First-principles data

Sr (Fm$\bar{3}$m, no. 225); LDA; B$_0$ 14 GPa [lab value: bulk modulus = 12.4 GPa (quoted experiment)]